How well do first-principles methods describe Cs2Mo15S19 (R-3c)?

Volume
- calculated, DFT (r2SCAN): 20.84 Å³/atom
- expt.: 20.42 Å³/atom (293 K, diffraction)